First-principles data

optB88-vdW run on D024 TiPt3(0001), t_film = 6.7 Å finished: work function = 5.48 eV; vs experiment: TiPt3 (Pm-3m): work function 5.02 eV (single crystal, (111) face, ultraviolet photoelectron spectroscopy)
PBE0 run on lithium oxide (Li2O) [Fm-3m, cubic], B_Li, site fraction 1/32 finished: calculated largest energy gap near the Fermi level = 5.763 eV, calculated energy separation between the highest filled and lowest empty states = 5.763 eV; vs experiment: undoped Li2O (Fm-3m): band gap 8.0 eV (single crystal)
OFR2 run on HfPtNi4 [F-43m, cubic], Au_Ni, site fraction 1/16 finished: near-Fermi-level density of states (DOS, window half-width ≈ 0.4 eV) = 1.046 states/eV per atom
r²SCAN run on Ca6In2O [Fm-3m], C substituting for O, 1 in 4 finished: lattice parameter a = 10.04 Å, mean dopant–neighbour distance over the 6 closest atoms = 2.426 Å, change in cell volume per atom = 2.390 %